- Ni2 Sc2 Sn1 [P4/mbm]: DFT (PBE) density of states within about 0.2 eV of the Fermi level 0.708 states/eV per atom
- Ni1 Pd1 Si2 [Pmc2_1], -0.8% uniaxial strain along [100]: DFT (PBEsol) longest distance from Si to its first shell of neighbours 2.697 Å, mean transverse strain 0.319 %
- Al4B4N4As3P [P-6m2], +4.5% biaxial strain in the (0001) plane, other dimensions held: r2SCAN+D3(BJ)-ATM lowest optical phonon at the zone centre (negative if imaginary) -31.84 cm⁻¹
- PtCoO2 [R-3m]: DFT (PBEsol) (remark: doubtful) resistivity times mean free path, ρλ (along c) 5880 10⁻¹⁶ Ω m²
- Cu1 In1 Te2 [C2/m], +0.5% biaxial strain in the (100) plane: MACE-MPA-0 (machine-learned potential) energy relative to the unstrained cell 0.249 meV/atom, mean in-plane stress, positive in tension 0.310 GPa
- InAlO3 [C2/m], at 6 GPa: HSE06@PBE calculated smallest direct gap 4.415 eV
- Ag6 In1 Sn1 [P4/mmm], -1.5% biaxial strain in the (001) plane: DFT (PBE) strain normal to the (001) plane 2.419 %
- Hg1 Se2 Zn1 [P6_3mc]: PET-OMat-S (machine-learned potential) lowest optical phonon at the zone centre (negative if imaginary) 22.04 cm⁻¹
- Ca2ZnO3 [Immm], +2.4% biaxial strain in the (001) plane: rigid-ion Morse (force field) volume 12.6 Å³/atom
- monoclinic In2Ge2O7, at 10 GPa: HSE06@PBE calculated band gap 3.95 eV; vs lab value: In2Ge2O7 (C2/m) at ambient pressure: band gap 4.43 eV
- Al2 As1 Sb1 [R3m], +2% biaxial strain in the (11-20) plane, other dimensions held: DFT (PBE) mean distance to the nearest neighbour 2.574 Å, shortest distance from As to its first shell of neighbours 2.525 Å, longest distance from As to its first shell of neighbours 2.605 Å
- ZnBi2TiO6 [Amm2]: SevenNet-0 (machine-learned potential) energy relative to the P4mm structure -5.72 meV/atom
- cubic SbNa3 [Fm-3m]: MACE-MPA-0 (machine-learned potential) energy of formation -0.41 eV/atom; vs lab value: SbNa3 (Na3Bi type, P63/mmc): formation enthalpy -47.2 kcal/mol (298 K)
- 4H-ZnS [P63mc], started as P63mc (form 1): RPBE calculated band gap 2.31 eV; vs lab value: band gap 3.85 eV (4H)
- Cd1 In2 O6 Zn2 [R3m]: SevenNet-0 (machine-learned potential) elastic constant C44 30.99 GPa
- bcc Be: DFT (PBE) volume 7.9 Å³/atom; vs lab value: Be (P63/mmc): volume 8.11 Å³/atom (diffraction)
- Ba3ZrTi2O9 [Cmmm], -0.8% uniaxial strain along [100]: DFT (PBE) energy relative to the unstrained cell 0.762 meV/atom, uniaxial stress, positive in tension -2.055 GPa
- Be3MnAu3Hg [R3], +3% biaxial strain in the (0001) plane, other dimensions held: DFT (PBEsol) (remark: doubtful) energy relative to the unstrained cell 20.37 meV/atom
- Na1 S1 [P6_3/mmc]: TPSS (remark: doubtful: it includes the strain energy of another functional's geometry) energy relative to the P-62m structure 611.6 meV/atom
- Ag1 O1 Rb1 [I4/mmm]: HSE06@PBE calculated smallest direct gap 2.981 eV
- MnCuZnAl [P4mm], at 12 GPa: DFT (PBE) volume 12.1 Å³/atom
- WC-type WN, +1% biaxial strain in the (0001) plane: DFT (PBE) strain normal to the (0001) plane -0.790 %
- C2 Fe1 Mn7 [P4/mmm]: MACE-MPA-0 (machine-learned potential) bulk modulus 139 GPa
- HgZn3S3Se [P3m1]: Stillinger-Weber (force field) volume 21.9 Å³/atom